Computed values

WSSe [P-3m1, trigonal] (+0.75% uniaxial strain along [11-20]) was studied in MS2, where its calculated lowest direct bandgap equals 1.716 eV. As measured, WSSe (alloy, P63/mmc) has an optical gap of 1.77 eV (1 layer, micro-photoluminescence peak).